Experimentally, AuCl3 (P21/c) at ambient pressure has a volume of 26.81 Å³/atom (diffraction). At the HSE06+D3 level, AuCl3 [P21/c, no. 14] (at 4 GPa) shows a volume of 22.6 Å³ per atom.
According to HSE06, ZnCd5SSe5 [P3m1, no. 156] (-1% biaxial strain in the (0001) plane) has a volume of 27.2 Å³ per atom.
According to MACE-MPA-0 (machine-learned potential), WZrGe [P4/nmm, no. 129] has a volume of 17.8 Å³ per atom.
According to PET-MAD-S 1.6+D3(BJ) (machine-learned potential), In2Sc2Sb3F3 [C2, no. 5] has a volume of 24.9 Å³ per atom.
According to BEEF-vdW, Bi3InSTe5 [Cm, no. 8] has a volume of 37.2 Å³ per atom.
Experimentally, C6H6F8O6 (C2/c) has a volume of 11.06 Å³/atom (293 K, diffraction). According to rVV10, C6H6F8O6 [C2/c] has a volume of 10.2 Å³ per atom.
At the MACE-MPA-0 (machine-learned potential) level, BaLiSi [P63/mmc] shows a volume of 29.7 Å³ per atom.
At the PET-MAD-S 1.6 (machine-learned potential) level, Ga2In2N3As [Pm, no. 6] shows a volume of 17.9 Å³ per atom.
According to MACE-MPA-0 (machine-learned potential), TaLaSrBaO6 [Cm, no. 8] (+3% uniaxial strain along [001]) has a volume of 16.3 Å³ per atom.
At the r2SCAN+D3(BJ) level, As2SO2 [C2, no. 5] (+4.5% biaxial strain in the (001) plane) shows a volume of 20.5 Å³ per atom.
As measured, unstrained V5Ge3 (P63/mcm) has a volume of 14.23 Å³/atom (diffraction). At the r²SCAN level, V5Ge3 [P63/mcm, no. 193] (+3% biaxial strain in the (0001) plane) (remark: doubtful) shows a volume of 14.9 Å³ per atom.
When Al2MgO4 (Fd-3m) is measured, the volume is 9.87 Å³/atom (diffraction). At the GGA-PBEsol level, CaTi2O4-type Al2MgO4 shows a volume of 8.6 Å³ per atom.
According to GGA-PBEsol, ordered HgGeP0.5As1.5 [Pc, no. 7] has a volume of 24.4 Å³ per atom.
According to EAM (force field), Pd3Co3Ni [I4mm] has a volume of 12.8 Å³ per atom.
At the PET-MAD-S 1.6 (machine-learned potential) level, ZrSc5AlAs2 [Amm2] shows a volume of 20.6 Å³ per atom.
According to SevenNet-l3i5 (machine-learned potential), CrPt7 [I4/mmm] (-1.5% uniaxial strain along [001]) has a volume of 15.4 Å³ per atom.
According to r2SCAN+SOC, HfTiV2Si4 [Pmmm] has a volume of 14.3 Å³ per atom.
In the lab, Mg2SiO4 (Imma) at ambient pressure shows a volume of 9.63 Å³/atom (diffraction). At the rigid-ion Morse (force field) level, wadsleyite (Mg2SiO4) (at 5 GPa) shows a volume of 9.6 Å³ per atom.
According to PET-MAD-S 1.6 (machine-learned potential), Ge4SPoTe2 [Fmm2, no. 42] has a volume of 27.3 Å³ per atom.
According to r²SCAN, InB3Al4N8 [R3m, no. 160] has a volume of 9.3 Å³ per atom.
As measured, Cr2B (I4/mcm) at ambient pressure has a volume of 9.67 Å³/atom (diffraction). According to PET-OMat-S (machine-learned potential), CuAl2-type Cr2B (at 3 GPa) has a volume of 9.3 Å³ per atom.
At the r²SCAN level, Sn5Si10C [P3m1] shows a volume of 22.8 Å³ per atom.
According to GGA-PBEsol, HfZrO4 [P-4m2] has a volume of 10.9 Å³ per atom.
According to GGA-PBEsol, Y4InGaN2 [P-6m2] has a volume of 19.9 Å³ per atom.
According to r²SCAN, Ge3SeTe2 [Pmmn, no. 59] (-2.4% uniaxial strain along [100]) has a volume of 25.4 Å³ per atom.
At the r²SCAN level, Sn2CuAu2Ni3 [Pm, no. 6] (+2.4% uniaxial strain along [100]) shows a volume of 15.0 Å³ per atom.
At the GGA-PBEsol level, Al4IrRh3 [P4/mmm, no. 123] (at 2.5 GPa) shows a volume of 13.0 Å³ per atom.
According to GGA-PBEsol, ordered Ag2Te0.5S2.5 [I4/m, no. 87] (at 7.5 GPa) has a volume of 17.2 Å³ per atom.
Experimentally, unstrained Al4CO4 (Cmc21) has a volume of 12.46 Å³/atom (diffraction). At the r2SCAN+D4 level, Al4CO4 [Cmc21, no. 36] (+1% uniaxial strain along [001]) shows a volume of 12.3 Å³ per atom.
According to optB88-vdW, IrSr2Ge [R3m, no. 160] has a volume of 32.8 Å³ per atom.
According to PET-OMAD-S (machine-learned potential), BiAgSrBa [F-43m, no. 216] (+1% biaxial strain in the (111) plane) has a volume of 33.9 Å³ per atom.
At the vdW-DF-cx level, Y3CaLi2S6 [C2/m, no. 12] shows a volume of 20.5 Å³ per atom.